Simulation summary

GaAl2N3 (P3m1), -1% biaxial strain in the (0001) plane; MS-PBEl; E(ε) − E(0) 3.765 meV per atom; mean biaxial stress (tension positive) -5.075 GPa
Sr2Au3Pb (R-3m); PET-OMat-S (machine-learned potential); ΔHf -0.5 eV/atom
TiNi (Pnma); r²SCAN+rVV10; cell volume per atom 13 Å³ per atom; vs measured: TiNi (P21/m): volume 13.64 Å³/atom (diffraction)
BeZn4S5 (I-4m2), +1.2% biaxial strain in the (001) plane; r²SCAN+D3(BJ); one-third of the trace of the high-frequency dielectric tensor 5.334; orientationally averaged refractive index in the long-wavelength limit 2.309; birefringence (ne − no) -0.006
ZrNbV4 (F-43m), -1% uniaxial strain along [111]; rVV10; density of states N(E) averaged over approximately EF ± 0.2 eV 1.800 states/eV per atom
ZrNb2Mo3 (P4/mmm); hybrid DFT (HSE06) (remark: doubtful: it includes the strain energy of another functional's geometry); ΔHf 0.0 eV/atom
TaZrC (P31m); DFT (r2SCAN); density of states N(E) averaged over approximately EF ± 0.2 eV 0.634 states/eV per atom
Hf2NbBi (P4/mmm); PET-OMat-S (machine-learned potential); cell volume per atom 22 Å³ per atom
CaGe (Cmcm); DFT (r2SCAN); lattice parameter along the a axis 4.555 Å; cell length b 10.77 Å; c-axis length 4.015 Å; density 3.800 g/cc; mean nearest-neighbour distance 2.845 Å; minimum first-shell distance around Ge 2.585 Å; vs measured: a = 4.57, b = 10.832, c = 3.998 Å (single crystal, 200 K, single-crystal X-ray diffraction, on the paper's own axes)
tetragonal CHN (I4mm), at 1.5 GPa; rVV10; frequency of the lowest Γ-point optical mode (negative values denote imaginary frequencies) 250.8 cm^-1
BeZnTe2 (Pmc21); DFT (r2SCAN); one-third of the trace of the high-frequency dielectric tensor 7.273; orientationally averaged refractive index in the long-wavelength limit 2.697
Cd2HgZnTe4 (P-4m2); DFT (LDA) (remark: without LO-TO splitting); highest phonon wavenumber at q = 0 (without LO–TO splitting) 181 cm^-1